- lead tin selenide Pb₃SnSe₄ (R3̄m), -3% biaxial strain in the (0001) plane: r²SCAN cell volume per atom 28.0 Å³ per atom
- HfZrSe2Te2 (P2/m): HSE06+D3(BJ) cell volume per atom 26.0 Å³ per atom
- vanadium tantalum niobium carbide VTa₃Nb₂C₃ (P3m1): r²SCAN cell volume per atom 13.4 Å³ per atom
- Li₂Ta₂SeS₃ (P3m1), +1.5% uniaxial strain along [1-100]: PET-OMat-S (machine-learned potential) cell volume per atom 16.5 Å³ per atom
- B1 cadmium sulfide, +4.5% uniaxial strain along [001]: vdW-DF-C09 cell volume per atom 20.5 Å³ per atom [experimental value: unstrained CdS (F-43m): volume 24.81 Å³/atom (diffraction)]
- Al₅PAs₄ (Imm2): GFN1-xTB (tight binding) cell volume per atom 21.6 Å³ per atom
- Nb6CN5 (Amm2): GGA-PBEsol cell volume per atom 11.4 Å³ per atom
- intermetallic Pd₂Ag₂Al (I4/mmm): mBEEF cell volume per atom 15.5 Å³ per atom
- GaIn₃PAs₃ (Pmm2): r²SCAN cell volume per atom 26.2 Å³ per atom
- MoSTe (F4̄3m): HSE12 cell volume per atom 22.2 Å³ per atom
- intermetallic Pd₂Ni (I4/mmm): SevenNet-l3i5 (machine-learned potential) (remark: doubtful: it relaxed to a cell whose proportions differ from the given one's by over 8%) cell volume per atom 13.9 Å³ per atom
- intermetallic Zr₆NiIn₂ (P6̄2m): HSE cell volume per atom 21.6 Å³ per atom
- magnesium cadmium zinc oxide MgCdZnO₃ (P3̄m1), -2% uniaxial strain along [0001]: MACE-MPA-0 (machine-learned potential) cell volume per atom 11.0 Å³ per atom
- magnesium mercury oxide MgHg₂O₃ (P3m1): vdW-DF cell volume per atom 16.8 Å³ per atom
- CsRb3K2Tl2Te4 (Pm): PET-OMat-S (machine-learned potential) cell volume per atom 48.9 Å³ per atom
- strontium zinc silicide SrZnSi (P6₃/mmc): SCAN cell volume per atom 23.7 Å³ per atom
- lead metasilicate (Pm3̄m): PET-OMat-S (machine-learned potential) cell volume per atom 10.5 Å³ per atom [experimental value: PbSiO3 (P2/c): volume 14.79 Å³/atom (diffraction)]
- Cu₂CdSiS₂Se₂ (Fmm2), at 0.5 GPa: GGA-PBEsol cell volume per atom 20.1 Å³ per atom
- tin germanide SnGe (Cmc2₁): r²SCAN cell volume per atom 28.0 Å³ per atom
- intermetallic WMo₅Pt₂ (P4̄m2): GGA-PBEsol cell volume per atom 15.3 Å³ per atom
- Pt₃Se₄Te₂ (P3̄m1): vdW-DF2 cell volume per atom 26.5 Å³ per atom
- Lu₃ScS₄F₄ (I4mm): SevenNet-0+D3(BJ) (machine-learned potential) cell volume per atom 14.7 Å³ per atom
- magnesium orthostannate (Pbam): r2SCAN+D3(BJ) cell volume per atom 11.0 Å³ per atom
- strontium sulfide (R3m): GGA-PBEsol cell volume per atom 26.7 Å³ per atom [experimental value: SrS (Fm-3m): volume 27.26 Å³/atom (diffraction)]
- intermetallic LiAg (R3̄m): r²SCAN cell volume per atom 16.3 Å³ per atom [experimental value: LiAg (Pm-3m): volume 15.90 Å³/atom (diffraction)]
- Rb₂NaRhI₄Br₂ (C2/m): LDA cell volume per atom 33.7 Å³ per atom
- In₂GeS (R3̄m): GGA-PBEsol cell volume per atom 22.1 Å³ per atom
- ZnAlSbSe (R3m): vdW-DF3-opt2 cell volume per atom 26.3 Å³ per atom
- half-Heusler HfPdSn (F4̄3m), -2.4% biaxial strain in the (111) plane: r²SCAN cell volume per atom 20.4 Å³ per atom [experimental value: unstrained HfPdSn (F-43m): volume 20.83 Å³/atom (diffraction)]
- rhodium bismuth selenide RhBiSe (P2₁3), at 10 GPa: OFR2 cell volume per atom 19.4 Å³ per atom
- strontium yttrium silver selenide SrYAgSe₃ (Cmcm): PET-MAD-S 1.6+D3(BJ) (machine-learned potential) cell volume per atom 25.2 Å³ per atom
- lithium potassium bismuth bromide LiK₂BiBr₆ (R3): WC cell volume per atom 32.4 Å³ per atom